DFT results

* WSnZnSe5 in P1: r2SCAN+rVV10 average volume per atom 24.1 Å³ per atom
* RuTiTeO7 in Pmn21: r2SCAN+rVV10 average volume per atom 12.6 Å³ per atom
* AlSrBa2N3 in P21/m, without spin polarization: DFT (r2SCAN) average volume per atom 20.6 Å³ per atom
* CuTi3C2 MAX phase: DFT (r2SCAN) average volume per atom 12.0 Å³ per atom
* TaB6 in P3m1: DFT (r2SCAN) average volume per atom 8.6 Å³ per atom
* ReYNSeF2 in P-1: r2SCAN+rVV10 average volume per atom 17.0 Å³ per atom
* Cr2AuSbO4 in P3: r2SCAN+U+rVV10 average volume per atom 13.5 Å³ per atom
* AlMn3As3 in Pnma: r2SCAN+rVV10 average volume per atom 18.3 Å³ per atom
* Mn2CsSbBr2 in Pnma: DFT (r2SCAN) average volume per atom 35.4 Å³ per atom
* In3P2 in P-4m2: r2SCAN+rVV10 average volume per atom 25.8 Å³ per atom
* HfSi6 in Cmmm: DFT (r2SCAN) average volume per atom 18.5 Å³ per atom
* CrTi2O7 in P-1: r2SCAN+rVV10 average volume per atom 12.3 Å³ per atom
* Sb3Te2S in P-3m1: vdW-DF3-opt2 average volume per atom 30.0 Å³ per atom
* CuSiO3 in C2/c: r2SCAN+U average volume per atom 10.3 Å³ per atom; vs observed: CuSiO3 (R-3): volume = 15.50 Å³/atom (diffraction)
* Bi2YSbTe6 in C2/m: r2SCAN+rVV10 average volume per atom 34.5 Å³ per atom
* Tl2YTaO7 in Cmmm, no spin: DFT (r2SCAN) average volume per atom 13.4 Å³ per atom
* Co5Y2LuCa2C5 in P42/mmc: DFT (r2SCAN) average volume per atom 15.4 Å³ per atom
* VSi2O6 in C2/c: r2SCAN+U average volume per atom 11.4 Å³ per atom
* RuIn2O6 in P2/c: DFT (r2SCAN) average volume per atom 11.4 Å³ per atom
* AlMn3La4Si4B12 in C222: DFT (r2SCAN) average volume per atom 13.6 Å³ per atom
* ZnNi2MoP3 in Pm: r2SCAN+rVV10 average volume per atom 13.7 Å³ per atom
* Fe2Al2Ge in I4/mmm: DFT (r2SCAN) average volume per atom 12.5 Å³ per atom
* Zn2FeHf in R3m: DFT (r2SCAN) average volume per atom 15.1 Å³ per atom
* V4Mn3NdO12 in Im-3: r2SCAN+U average volume per atom 10.4 Å³ per atom